Calculated properties

Crystal	Symmetry	System	Method	Remark	Result	experiment
B1 CdO	-	(001) slab, slab thickness = 14.1 Å	DFT (PBE)	doubtful: it includes the strain energy of another functional's geometry	specific surface energy 0.47 J/m^2	CdO (Fm-3m): mean surface energy = 0.5 J/m² (rough surface enthalpy from heat of dissolution of powder, heat of solution calorimetry)
Mg<sub>4</sub>Se<sub>3</sub>Te	Cm	(010) slab, slab thickness = 6.5 Å	PET-OMat-S+D3(BJ) (machine-learned potential)	-	specific surface energy 0.55 J/m^2	-
intermetallic Ca<sub>3</sub>La<sub>3</sub>CdPb	R-3m	-	DFT (PBEsol)	-	N(E) within ~0.4 eV of E<sub>F</sub> 1.048 states/eV per atom; isotropic shear modulus μ (Hill approximation) 18.85 GPa; aggregate Young's modulus Y (VRH) 47.47 GPa; elastic modulus C<sub>11</sub> 58.83 GPa; elastic modulus C<sub>12</sub> 22.70 GPa; elastic modulus C<sub>13</sub> 16.33 GPa	-
KLi<sub>3</sub>PbO<sub>4</sub> (potassium lithium lead oxide)	P-1	-	HSE06@PBE	-	calculated electronic band gap 3.04 eV	-
Mg<sub>2</sub>Sn<sub>2</sub>As<sub>3</sub> (magnesium tin arsenide)	R3m	(11-20) slab, slab thickness = 4.1 Å	DFT (PBE)	-	mean nearest-neighbour distance 2.724 Å; slab thickness between the outermost nuclei 3.410 Å; minimum nearest-neighbour distance 2.616 Å	-
marcasite-type OsP<sub>2</sub>	-	(010) slab, slab thickness = 14.7 Å	DFT (PBEsol)	-	valence band maximum below the vacuum level 5.44 eV	-
CdH<sub>2</sub>O<sub>2</sub>	-	N<sub>O</sub> in a sheet, 1-in-14 replacement	DFT (LDA)	doubtful	WF 3.72 eV	-
zircon-type ScPO<sub>4</sub>	I4<sub>1</sub>/amd	-	DFT (PBE)	-	cell volume per atom 10.8 Å^3/atom	volume = 10.50 Å³/atom (diffraction)
GeP	C2/m	2D sheet, number of layers: 1	PBE+D3(BJ)	-	energy of cleavage 0.52 J/m^2	-
HfSnSe<sub>3</sub>Te	Cm	-	PBE+D3(BJ)	-	ΔE<sub>f</sub> -0.72 eV/atom	-
intermetallic TaW<sub>2</sub>	Fmmm	(001) slab, slab thickness = 6.8 Å	WC	-	WF 4.65 eV	-
alpha-Nb<sub>2</sub>C	Pnma	(100) slab, slab thickness = 21.7 Å	DFT (PBE)	-	WF 3.31 eV	-
Al<sub>4</sub>AsP<sub>3</sub>	P-43m	-	DFT (PBEsol)	-	K<sub>0</sub> 83 GPa	-
Hf2ZrCN2	P-3m1	(10-10) surface, 5.6 Å film	DFT (r2SCAN)	doubtful: it includes the strain energy of another functional's geometry	specific surface energy 2.97 J/m^2	-
InGaPAs	R3m	(11-20) slab, slab thickness = 6.2 Å	HSE06@PBE	-	calculated electronic band gap 1.11 eV	-
scotlandite (PbSO<sub>3</sub>)	-	-	PBE+rVV10L	doubtful: it includes the strain energy of another functional's geometry	ΔE<sub>f</sub> -1.39 eV/atom	PbSO3 (phase not stated): formation enthalpy = -669.9 kJ/mol (298 K)
ZrTaSnS<sub>6</sub> (zirconium tantalum tin sulfide)	-	2D sheet	DFT (r2SCAN)	doubtful: it includes the strain energy of another functional's geometry	ΔE<sub>f</sub> -1.13 eV/atom	-
ZrMn4Al8	I4/mmm	Ga substituting for Al (14-fold site), 12.5% Ga	TPSS	-	N(E) within ~0.4 eV of E<sub>F</sub> 0.624 states/eV per atom	-
HfPtSi<sub>2</sub> (hafnium platinum silicide)	Pmn2<sub>1</sub>	(100) slab, slab thickness = 4.1 Å	AM05	-	specific surface energy 1.51 J/m^2	-
ScAl<sub>3</sub>O<sub>6</sub> (scandium aluminum oxide)	R3	N<sub>O</sub> (site 1 of 2), 1-in-24 replacement	DFT (PBEsol)	-	unit-cell parameter a 4.925 Å; c-axis lattice parameter 13.24 Å; average distance from the dopant site to its 4 nearest neighbors 2.026 Å; relative change in mean atomic volume 0.606 %	-
Ta<sub>2</sub>NbN<sub>3</sub> (tantalum niobium nitride)	Amm2	(010) slab, slab thickness = 4.4 Å	DFT (PBEsol)	-	WF 4.12 eV	-
HfO<sub>2</sub> (hafnium oxide)	-	slab model of the (100) surface, slab thickness of about 8 Å	DFT (PBEsol)	-	valence band maximum below the vacuum level 7.20 eV	-
vacancy-ordered double perovskite Cs<sub>2</sub>PtI<sub>6</sub>	-	In<sub>Pt</sub>, 1-in-4 replacement	DFT (r2SCAN)	doubtful	net μ<sub>spin</sub> per cell 0.000 Bohr magnetons; maximum site-projected spin moment 0.000 Bohr magnetons	-
hexagonal diamond Si	P6<sub>3</sub>/mmc	(0001) slab, 12.6 Å film with H-terminated surfaces	DFT (PBE)	-	conduction band minimum below the vacuum level 3.82 eV	-
delta-WN	P-6m2	Sb substituting for W, 5.56% Sb	DFT (PBEsol)	-	unit-cell parameter a 2.856 Å; c-axis lattice parameter 2.950 Å; average distance from the dopant site to its 6 nearest neighbors 2.383 Å; relative change in mean atomic volume 3.137 %	-
Fe<sub>3</sub>NiB<sub>4</sub> (iron nickel boride)	Pm	C<sub>B</sub> (site 1 of 4), 25% C-doped	DFT (PBEsol)	-	unit-cell parameter a 3.937 Å; cell parameter along the b axis 2.841 Å; c-axis lattice parameter 5.436 Å; average distance from the dopant site to its 2 nearest neighbors 1.694 Å; relative change in mean atomic volume -1.434 %	-
In<sub>3</sub>P<sub>2</sub>As	I-4m2	(100) slab, slab thickness = 8.5 Å	DFT (r2SCAN)	doubtful: it includes the strain energy of another functional's geometry	specific surface energy 0.65 J/m^2	-
GeIn<sub>3</sub>SbSe<sub>7</sub>	P3m1	Ge<sub>In</sub><sup>×</sup> (site 2 of 3), 36-site supercell	rVV10	-	mean radial shift ⟨Δr⟩ of the defect's first neighbours (negative if inward) -0.022 Å; maximum change in position of a host atom 0.099 Å	-
MgZn4S5	I-4	(100) surface, 12.8 Å film	DFT (PBEsol)	-	mean nearest-neighbour distance 2.258 Å; slab thickness between the outermost nuclei 12.61 Å; minimum nearest-neighbour distance 2.124 Å	-
ZrSnGeSiO<sub>8</sub>	Pm	N<sub>O</sub> (next to 2 Ge and 1 Sn), 6.25% N-doped	DFT (PBEsol)	-	net μ<sub>spin</sub> per cell 1 Bohr magnetons; maximum site-projected spin moment 0.625 Bohr magnetons	-
Y2SSe2	P-6m2	(11-20) surface, 8.8 Å film	HSE06@PBE	-	conduction band minimum below the vacuum level 2.79 eV	-
W<sub>3</sub>MoS<sub>5</sub>Se<sub>3</sub>	P3m1	Sb<sub>Se</sub> (site 1 of 3), 1-in-9 replacement	AM05	doubtful: the moment doesn't fit the electron count, so bands are partly filled on this k-mesh	net μ<sub>spin</sub> per cell 0.744 Bohr magnetons; maximum site-projected spin moment 0.172 Bohr magnetons	-